Computed values

FeSi-type RuSi / HSE / calculated band gap: 0.75 eV [experiment: band gap = 0.26 eV (electrical transport)]
rhombohedral vanadium boride (VB$_3$) in R$\bar{3}$m, #166 / DFT-LDA / calculated band gap: 0.00 eV
monoclinic intermetallic La$_8$Cu$_2$Ag in C2/m, #12 / r²SCAN / calculated band gap: 0.00 eV
cubic ordered Hf$_{0.5}$Zr$_{0.5}$W$_2$ in F$\bar{4}$3m, #216 / HSE12s+SOC / calculated band gap: 0.00 eV
tetragonal lanthanum chromium aluminum oxide (La$_2$CrAlO$_6$) in P4/mmm, #123 / GGA-PBEsol (remark: not the ground state) / calculated band gap: 0.71 eV
orthorhombic Ag$_2$POF$_5$ in Imm2, #44, in the unit cell of Ag$_2$AsOF$_5$ / SOGGA / calculated band gap: 1.85 eV
triclinic intermetallic Co$_2$NiIr$_2$Al$_5$ in P$\bar{1}$, #2 / HSE / calculated band gap: 0.00 eV
cubic intermetallic Nb$_6$CoPt in Pm$\bar{3}$, #200 / DFT-LDA / calculated band gap: 0.00 eV
bismuthinite (Bi2S3) in Pnma / PBEsol+D3(BJ) / calculated band gap: 1.28 eV [experiment: band gap = 1.3 eV (direct)]
tetragonal intermetallic TaMnNi$_6$ in P4/mmm, #123 / HSE / calculated band gap: 0.00 eV
tetragonal B$_7$N$_4$P$_3$ in I$\bar{4}$m2, #119, +3% uniaxial deformation along [100] / r²SCAN / calculated band gap: 0.88 eV
cubic Cu$_9$NTe$_3$ in Pm$\bar{3}$m, #221 / r²SCAN / calculated band gap: 0.00 eV